First-principles data

Calculations on the (1 0 0) surface of SnNd₂S₄ (#122) with r2SCAN meta-GGA yield a surface energy σ of 0.44 J/m^2.
With r2SCAN+rVV10, we obtain for V₂BaO₆ (#68) an atomic volume of 14.6 Å3/atom.
Calculations on delafossite GaCuO₂ with r2SCAN+U yield a bulk modulus B of 172 GPa. In the lab, it shows a bulk modulus of 202 GPa (delafossite, powder).
Calculations on Ga3N2O2F11 (P-1) with the Bethe-Salpeter equation for an X-ray absorption spectrum (on r2SCAN's bands) yield a Bethe–Salpeter N 1s photoabsorption cross section at the lowest-energy peak of 17.19 Mb.
Calculations on Cu2B2SeS3 (C2) with r2SCAN meta-GGA yield an electronic part of the relative permittivity (ε_el) of 8.08, a min. optical phonon freq. (Γ point) of 90 1/cm and a maximum zone-center phonon frequency with LO-TO splitting of 669 1/cm.
With r2SCAN+U, we obtain for MoWO₆ (#7) an elastic shear modulus of 44 GPa and an E of 96 GPa.
Calculations on CdSbAs (#24) (temperature: 300) with r2SCAN+rVV10 yield a lattice thermal conductivity along the most conductive direction at room temperature (BTE, r2SCAN) of 3.44 W/m·K, a κ_L (avg., isotopically pure, 300 K, r2SCAN-BTE) of 2.60 W/m·K, a four-phonon contribution to the total scattering rate of heat-carrying phonons at room temperature (BTE, r2SCAN) of 12.0 %, a Λ_50 at room temperature (phonon BTE, r2SCAN) of 68.7 nm, an aa component of the lattice thermal conductivity tensor at room temperature (BTE with r2SCAN force constants) of 1.82 W/m·K and a κ_lat,b (300 K, BTE, r2SCAN) of 2.51 W/m·K.
Calculations on V₆Cu₅K₁₂O₂₄ (#5) (temperature: 300) with Boltzmann equation in PET-MAD, on a structure that the potential relaxed and DFT didn't yield an average phonon linewidth-to-frequency ratio at room temperature from the Boltzmann transport equation with a machine-learned interatomic potential of 15.08 %.
Calculations on SiO₂ (#33) with r2SCAN meta-GGA yield a maximum thickness-extensional electromechanical coupling k_t² of 1.8 %, a maximum longitudinal piezoelectric coefficient d_33 of 2.8 pC/N, a piezoelectric coefficient e_33 along the direction of its maximum of 0.21 C/m2, a max. clamped-film piezoelectric constant e31,f of 0.14 C/m2, a g_33,max of 80.0 mV m/N and a maximum piezoelectric energy-harvesting FOM (e31,f)²/(ε_0ε_r) of 0.6 GPa.
With r2SCAN meta-GGA, we obtain for the (103) surface of ScMo2C2H (Imm2) a surface energy σ of 1.61 J/m^2.
With G₀W₀@r2SCAN, we obtain for CaB₂O₄(II) a smallest direct bandgap in single-shot GW (G₀W₀) with spin–orbit effects of 9.19 eV and a calculated minimum direct gap minus fundamental gap from G0W0 with spin-orbit coupling of 0.00 eV.
With r2SCAN meta-GGA, we obtain for Ga₃Pd (#136) a spectral bandwidth of optical hyperbolicity of 0.00 eV, a CIELAB chroma of 4, a L* of 83, a CIE a* of -4, a b* of -2 and a smallest eigenvalue of the plasma frequency tensor of 3.84 eV.